Calculated properties

CrB-type TaB
functional: r²SCAN
remark: metallic, and in good metals electrons carry most of the heat
Wiedemann–Franz estimate of κ_e at room temperature: 81 W/(m K)
B/G ratio: 1.32
speed of sound (longitudinal): 6.53 km s⁻¹
shear-wave speed c_s: 4.01 km s⁻¹
average elastic wave velocity v_m: 4.43 km s⁻¹
θ_Debye: 589 K
lower limit of lattice thermal conductivity: 1.6 W/(m K)

Tb3SiBr3 (I4_132, #214)
functional: r2SCAN+rVV10
remark: metallic, and in good metals electrons carry most of the heat
electronic thermal conductivity at room temperature from the Wiedemann–Franz law (r2SCAN): 8.3 W/(m K)
B/G ratio: 1.55
speed of sound (longitudinal): 3.55 km s⁻¹
shear-wave speed c_s: 2.09 km s⁻¹
average elastic wave velocity v_m: 2.31 km s⁻¹
θ_Debye: 229 K
lower limit of lattice thermal conductivity: 0.48 W/(m K)

Ta2Nb2C3 (C2/m, #12)
functional: r²SCAN
remark: metallic, and in good metals electrons carry most of the heat
κ_e at room temperature (Wiedemann–Franz, PBEsol): 37 W/(m K)
B/G ratio: 1.74
speed of sound (longitudinal): 6.48 km s⁻¹
shear-wave speed c_s: 3.69 km s⁻¹
average elastic wave velocity v_m: 4.11 km s⁻¹
θ_Debye: 527 K
lower limit of lattice thermal conductivity: 1.4 W/(m K)

MgTi4N5 (Immm)
functional: r²SCAN
remark: metallic, and in good metals electrons carry most of the heat
Wiedemann–Franz estimate of κ_e at room temperature: 22 W/(m K)
B/G ratio: 1.34
speed of sound (longitudinal): 10.4 km s⁻¹
shear-wave speed c_s: 6.35 km s⁻¹
average elastic wave velocity v_m: 7.01 km s⁻¹
θ_Debye: 985 K
lower limit of lattice thermal conductivity: 2.9 W/(m K)

LaMg2Pd (Cmcm)
functional: r²SCAN
remark: metallic, and in good metals electrons carry most of the heat
Wiedemann–Franz estimate of κ_e at room temperature: 17 W/(m K)
B/G ratio: 2.26
speed of sound (longitudinal): 4.18 km s⁻¹
shear-wave speed c_s: 2.20 km s⁻¹
average elastic wave velocity v_m: 2.46 km s⁻¹
θ_Debye: 255 K
lower limit of lattice thermal conductivity: 0.58 W/(m K)

Pt3In7 (Im-3m)
functional: r²SCAN
remark: metallic, and in good metals electrons carry most of the heat
Wiedemann–Franz estimate of κ_e at room temperature: 52 W/(m K)
B/G ratio: 2.14
speed of sound (longitudinal): 3.95 km s⁻¹
shear-wave speed c_s: 2.12 km s⁻¹
average elastic wave velocity v_m: 2.37 km s⁻¹
θ_Debye: 254 K
lower limit of lattice thermal conductivity: 0.59 W/(m K)

TaMo3 (Immm)
functional: r²SCAN
remark: metallic, and in good metals electrons carry most of the heat
Wiedemann–Franz estimate of κ_e at room temperature: 160 W/(m K)
B/G ratio: 2.23
speed of sound (longitudinal): 5.84 km s⁻¹
shear-wave speed c_s: 3.09 km s⁻¹
average elastic wave velocity v_m: 3.46 km s⁻¹
θ_Debye: 407 K
lower limit of lattice thermal conductivity: 1.0 W/(m K)

TiTa2W5 (I4/mmm, #139)
functional: r²SCAN
remark: metallic, and in good metals electrons carry most of the heat
Wiedemann–Franz estimate of κ_e at room temperature: 77 W/(m K)
B/G ratio: 3.51
speed of sound (longitudinal): 4.59 km s⁻¹
shear-wave speed c_s: 2.09 km s⁻¹
average elastic wave velocity v_m: 2.35 km s⁻¹
θ_Debye: 276 K
lower limit of lattice thermal conductivity: 0.76 W/(m K)

NiAuSb (F-43m, #216)
functional: r²SCAN
remark: metallic, and in good metals electrons carry most of the heat
Wiedemann–Franz estimate of κ_e at room temperature: 61 W/(m K)
B/G ratio: 6.11
speed of sound (longitudinal): 3.61 km s⁻¹
shear-wave speed c_s: 1.32 km s⁻¹
average elastic wave velocity v_m: 1.50 km s⁻¹
θ_Debye: 170 K
lower limit of lattice thermal conductivity: 0.50 W/(m K)

LaPt3P (P4mm, #99)
functional: r²SCAN
remark: metallic, and in good metals electrons carry most of the heat
Wiedemann–Franz estimate of κ_e at room temperature: 16 W/(m K)
B/G ratio: 2.82
speed of sound (longitudinal): 4.24 km s⁻¹
shear-wave speed c_s: 2.08 km s⁻¹
average elastic wave velocity v_m: 2.34 km s⁻¹
θ_Debye: 264 K
lower limit of lattice thermal conductivity: 0.67 W/(m K)
measured: LaPt3P (tetragonal antiperovskite, P4/nmm): Debye temperature 218 K (ceramic, calorimetric, specific heat)

Ti4N5 (I4/m)
functional: r²SCAN
remark: metallic, and in good metals electrons carry most of the heat
Wiedemann–Franz estimate of κ_e at room temperature: 9.6 W/(m K)
B/G ratio: 1.41
speed of sound (longitudinal): 9.86 km s⁻¹
shear-wave speed c_s: 5.96 km s⁻¹
average elastic wave velocity v_m: 6.59 km s⁻¹
θ_Debye: 905 K
lower limit of lattice thermal conductivity: 2.6 W/(m K)

Ni6GeAs (P4/mmm)
functional: r²SCAN
remark: metallic, and in good metals electrons carry most of the heat
Wiedemann–Franz estimate of κ_e at room temperature: 23 W/(m K)
B/G ratio: 2.43
speed of sound (longitudinal): 5.89 km s⁻¹
shear-wave speed c_s: 3.04 km s⁻¹
average elastic wave velocity v_m: 3.40 km s⁻¹
θ_Debye: 454 K
lower limit of lattice thermal conductivity: 1.3 W/(m K)